When Mg2SnSiN4 [I-42m, No. 121] (external pressure of 5 GPa) is calculated with GGA-PBEsol, the cell volume per atom is 11.7 Å^3/atom. We ran PET-MAD-S 1.6 (machine-learned potential) on AgTl2AlF6 (silver thallium aluminum fluoride) [Fm-3m, No. 225] and found that its cell volume per atom is 15.2 Å^3/atom. We ran r²SCAN on SrCaYAgSe4 [P2/m, No. 10] and found that its cell volume per atom is 26.3 Å^3/atom. When Ti3VCN3 [R3m] is calculated with PET-MAD-S 1.6 (machine-learned potential), the cell volume per atom is 9.4 Å^3/atom. We ran PET-OMat-S (machine-learned potential) on EuMnCoP2 (europium manganese cobalt phosphide) [I-4m2, No. 119] and found that its cell volume per atom is 15.6 Å^3/atom. When MgCd2O3 (magnesium cadmium oxide) [P-3m1, No. 164] (-0.75% (0001) biaxial strain) is calculated with r²SCAN, the cell volume per atom is 11.8 Å^3/atom. We ran LDA on Ti2W3 [R-3m] and found that its cell volume per atom is 15.3 Å^3/atom. We ran GGA-PBEsol on Cd2BeSeTe2 [Imm2, No. 44] and found that its cell volume per atom is 27.8 Å^3/atom. We ran rVV10 on SbS2 [C2/m, No. 12] and found that its cell volume per atom is 26.0 Å^3/atom. When Sr2Ir2GaSn [P4mm] is calculated with PET-OMAD-S (machine-learned potential), the cell volume per atom is 24.0 Å^3/atom. When Y2SnC (yttrium tin carbide) [R-3m, No. 166] is calculated with r2SCAN+SOC, the cell volume per atom is 22.5 Å^3/atom. We ran GFN1-xTB (tight binding) on Al4P2AsSb [P3m1] and found that its cell volume per atom is 22.3 Å^3/atom. We ran HSE on black orthorhombic CsPbI3 (-1% (001) biaxial strain) and found that its cell volume per atom is 46.9 Å^3/atom. In experiments on unstrained CsPbI3 (Pnma), the volume is 44.51 Å³/atom (295 K, diffraction). When Sr2CrNbO6 (strontium chromium niobium oxide) [C2/m, No. 12] (external pressure of 2 GPa) is calculated with r²SCAN (remark: not the ground state), the cell volume per atom is 12.1 Å^3/atom. When SiSTe [R-3m] is calculated with optB86b-vdW, the cell volume per atom is 22.5 Å^3/atom. When the W-Ni-Pt compound WNi3Pt [Cm, No. 8] is calculated with GGA-PBEsol, the cell volume per atom is 12.3 Å^3/atom. When Zn4S2SeTe [Cm] is calculated with LDA, the cell volume per atom is 21.5 Å^3/atom. When Ru2CoAl4 [R-3m] (-2% uniaxial strain along [11-20]) is calculated with PET-OMat-S (machine-learned potential), the cell volume per atom is 14.4 Å^3/atom. When Be2MgHgSe4 (beryllium magnesium mercury selenide) [I-4, No. 82] is calculated with PET-OMat-S (machine-learned potential), the cell volume per atom is 22.3 Å^3/atom. We ran PET-MAD-S 1.6 (machine-learned potential) on the Zn-Ag-In-Al compound ZnAgIn2Al6 [Amm2, No. 38] and found that its cell volume per atom is 19.3 Å^3/atom. We ran r²SCAN on CuAgIn2S2Se2 [P1, No. 1] and found that its cell volume per atom is 24.5 Å^3/atom. When the Sr-Pd-Zn-Al compound SrPdZnAl2 [I4mm, No. 107] is calculated with HSEsol, the cell volume per atom is 20.1 Å^3/atom. We ran OFR2 on the Pd-Au-In compound PdAuIn2 [P-3m1, No. 164] and found that its cell volume per atom is 20.8 Å^3/atom. We ran rVV10 on AsP3Te6 [Cm, No. 8] and found that its cell volume per atom is 28.8 Å^3/atom. When Ca4S3Se [P4/mmm, No. 123] is calculated with r2SCAN+SOC, the cell volume per atom is 23.9 Å^3/atom. We ran WC on zincblende GaN [F-43m, No. 216] (+3% axial strain in the [111] direction) and found that its cell volume per atom is 12.0 Å^3/atom. Experimentally, unstrained GaN (P63mc) has a volume of 11.52 Å³/atom (diffraction). We ran r²SCAN on SnGeSi [P-3m1, No. 164] and found that its cell volume per atom is 25.6 Å^3/atom. We ran PET-OMAD-S (machine-learned potential) on InAl5As3P3 [P3m1, No. 156] and found that its cell volume per atom is 22.4 Å^3/atom. When CsCuTe (cesium copper telluride) [P63/mmc, No. 194] is calculated with GGA-PBEsol, the cell volume per atom is 32.3 Å^3/atom. When the Sc-Hf-Cu compound ScHf2Cu3 [P4/mmm, No. 123] is calculated with r²SCAN, the cell volume per atom is 16.8 Å^3/atom. We ran GGA-PBEsol on NaMnSb (sodium manganese antimonide) [P4/nmm, No. 129] (-1% axial strain in the [100] direction) and found that its cell volume per atom is 24.5 Å^3/atom. We ran GFN1-xTB (tight binding) on Nb7Au [P4/mmm] (at 16 GPa) (remark: doubtful: it relaxed to a cell whose proportions differ from the given one's by over 8%) and found that its cell volume per atom is 16.2 Å^3/atom.